tetragonal RuIr2 in I4/mmm by r2SCAN → magnitude of CQ(Ir) 38.6 MHz, frequency of the uppermost Ir NQR line 19.3 MHz
tetragonal Nb2RuIr in P4/mmm by r2SCAN → principal EFG component Vzz at the Ir site 10.3 ×10²¹ V/m², electric field gradient asymmetry η at the iridium nucleus 0.00, magnitude of CQ(Ir) 202 MHz, frequency of the uppermost Ir NQR line 101 MHz
orthorhombic UNiSi in Pnma by r2SCAN → bulk resistivity times mean free path along the axis where the product is largest 57.8 ×10⁻¹⁶ Ω m²
K2MgHgI6 in P1 by r2SCAN+rVV10 → magnitude of CQ(Hg) 275 MHz, frequency of the uppermost Hg NQR line 144 MHz
tetragonal aluminum niobate in I4_1md, at 300 K by r2SCAN → phonon thermal conductivity 4.0 W/m-K, isotopically pure lattice thermal conductivity 4.0 W/m-K, phonon thermal conductivity κph in grains of size 100 nm 3.6 W/m-K, thermal diffusivity of the lattice 1.4 mm²/s, heat-capacity-weighted mean anharmonic linewidth relative to frequency (%) 5.8 [expt.: AlNbO4 (C2/m): thermal conductivity 2 W/(m K) (polycrystal, 90.6% dense, 298 K, laser flash with DSC heat capacity)]
tetragonal MoFeIr2 in I4/mmm by r2SCAN → principal EFG component Vzz at the Mo site 0.40 ×10²¹ V/m², magnitude of CQ(Mo) 0.212 MHz, frequency of the uppermost Mo NQR line 0.064 MHz
cubic PbTe2 in Pa-3 by HSE06 + spin-orbit coupling → intrinsic Seebeck coefficient at 900 K with DOS scattering -4 μV/K
rhombohedral Ba2PtAl2 in R-3m by r2SCAN → magnetic moment 0.00 μB/atom
Ir(110)–monolayer TiS3 interface by r2SCAN+rVV10 (remark: the sheet didn't stay whole) → vacuum-level shift ΔE_vac upon sheet adsorption -0.097 eV
monoclinic Li2PaSnSe4 in P2/m by r2SCAN → 6d orbital population per Pa atom (occupied states) 2.4, 5f orbital population per Pa atom (occupied states) 1.8, barycentre of the filled part of the Pa 5f band referenced to the valence band edge Ev -0.94 eV, 5s orbital population per Sn atom (occupied states) 1.9, barycentre of the filled part of the Sn 5s band referenced to the valence band edge Ev -5.67 eV, 5p orbital population per Sn atom (occupied states) 1.6
monoclinic AgHgAsS3 in Cc by r2SCAN → √⟨u²⟩ per Cartesian component for Ag at 0 K 0.057 angstrom, √⟨u²⟩ per Cartesian component for Hg at 0 K 0.047 angstrom, √⟨u²⟩ per Cartesian component for As at 0 K 0.046 angstrom, √⟨u²⟩ per Cartesian component for S at 0 K 0.056 angstrom
tetragonal TaRhIrAl in I-4m2 by r2SCAN → principal EFG component Vzz at the Ir site -8.39 ×10²¹ V/m², electric field gradient asymmetry η at the iridium nucleus 0.00, magnitude of CQ(Ir) 166 MHz, frequency of the uppermost Ir NQR line 82.8 MHz